formula & symmetry & system & functional & remark & volume per atom [Å3/atom] & expt. \\
\hline
monoclinic Nb$_3$ZrCN$_3$ & #6 & -1.2% (001) biaxial strain & CHGNet 0.3.0 (machine-learned potential) & - & 11.2 & - \\
rhombohedral VCr$_2$AlO$_6$ & #146 & +2% (0001) biaxial strain & GGA-PBE & not the ground state & 9.9 & - \\
cubic TiTaFe$_2$ & #225 & - & r²SCAN & doubtful & 13.8 & - \\
ferroelectric sodium nitrite & - & -0.8% strain applied along the [001] axis & BLYP+D3(BJ) & - & 12.8 & unstrained NaNO2 (Imm2): volume = 13.83 Å³/atom (diffraction) \\
orthorhombic ordered W$_{0.5}$Mo$_{0.5}$ & #65 & -1.6% strain applied along the [001] axis & PET-OMat-S (machine-learned potential) & - & 15.9 & - \\
L21 Rh$_2$CuSn & - & +1.2% (001) biaxial strain & GGA-PBE & - & 15.1 & unstrained Rh2CuSn (Fm-3m): volume = 14.51 Å³/atom (diffraction) \\
tetragonal ordered Hg$_{0.5}$Zn$_{0.5}$Te & #115 & - & GGA-PBE & - & 33.0 & - \\
rhombohedral HfTa$_3$O$_8$ & #148 & pressure: 3 GPa & GGA-PBE & - & 10.8 & - \\
trigonal ordered ZnSe$_{0.5}$Te$_{0.5}$ & #156 & -3.6% strain applied along the [0001] axis & Stillinger-Weber (force field) & - & 25.1 & - \\
tetragonal HfZr$_2$N$_3$ & #139 & +1% (100) biaxial strain & PET-MAD-S 1.6 (machine-learned potential) & - & 12.1 & - \\
tetragonal Sr$_3$Hf$_2$SnO$_9$ & #123 & pressure: 7.5 GPa & PET-OMat-S+D3(BJ) (machine-learned potential) & - & 13.3 & - \\
orthorhombic NbWMo$_2$Se$_8$ & #25 & -1.5% (010) biaxial strain & GFN1-xTB (tight binding) & - & 18.4 & - \\
cubic barium hexaboride (BaB$_6$) & #221 & - & GGA-PBEsol & - & 10.9 & volume = 11.11 Å³/atom (diffraction) \\
Sn3CGe2 & I-4m2 & - & PET-OMAD-S (machine-learned potential) & - & 23.8 & - \\
monoclinic Ta$_3$VN$_4$O$_4$ & #8 & - & PET-OMat-S (machine-learned potential) & - & 13.2 & - \\
clinoenstatite-type magnesium metagermanate & - & - & PET-MAD-S 1.6+D3(BJ) (machine-learned potential) & - & 10.7 & volume = 10.88 Å³/atom (293 K, diffraction) \\
WZ gallium(III) arsenide & - & - & GFN1-xTB (tight binding) & - & 24.1 & GaAs (F-43m): volume = 22.59 Å³/atom (diffraction) \\
cubic perovskite SrNbO3 & Pm-3m & -1% biaxial strain in the (001) plane & PET-MAD-S 1.6 (machine-learned potential) & - & 13.0 & unstrained SrNbO3 (Pnma): volume = 13.07 Å³/atom (diffraction) \\
rhombohedral Hf$_3$N$_2$ & #160 & +1.5% (0001) biaxial strain & GGA-PBE & - & 14.3 & - \\
triclinic Ag$_2$CdGeSe$_4$ & #1 & - & GGA-PBEsol & - & 25.7 & - \\
4H-silicon carbide & - & initial structure: P63mc, variant 2 & LDA & - & 10.1 & SiC (R3m): volume = 10.35 Å³/atom (diffraction) \\
tetragonal RuCoIrSi$_6$ & #107 & - & GGA-PBEsol & - & 14.1 & - \\
trigonal CaAl$_2$Si$_2$ & #164 & - & SevenNet-l3i5 (machine-learned potential) & - & 21.2 & volume = 21.11 Å³/atom (diffraction) \\
Mn6RuPtN2 & P4/mmm & +2% biaxial strain in the (110) plane & GGA-PBE & doubtful & 12.0 & - \\
hexagonal Rb$_6$AuCuO$_2$ & #187 & - & GGA-PBEsol & - & 33.3 & - \\
tetragonal Pb$_4$C$_3$Ge & #115 & - & PET-OMAD-S (machine-learned potential) & - & 21.2 & - \\
cubic ordered CdSe$_{0.75}$S$_{0.25}$ & #215 & - & Stillinger-Weber (force field) & - & 26.9 & - \\
trigonal ordered GaTe$_{0.5}$Se$_{0.5}$ & #156 & - & PBE+D3(BJ) & - & 27.2 & - \\
Rb2CrF6 & Fm-3m & +1% biaxial strain in the (001) plane & GGA-PBE & - & 18.1 & unstrained Rb2CrF6 (Fm-3m): volume = 17.20 Å³/atom (diffraction) \\
orthorhombic Mg$_3$PAs & #25 & +1% (001) biaxial strain & r²SCAN & - & 23.1 & - \\
trigonal Mg$_2$PBr & #156 & -2.4% (0001) biaxial strain & SevenNet-l3i5 (machine-learned potential) & - & 22.3 & - \\
cubic LaBe & #221 & - & PET-OMAD-S (machine-learned potential) & - & 22.0 & - \\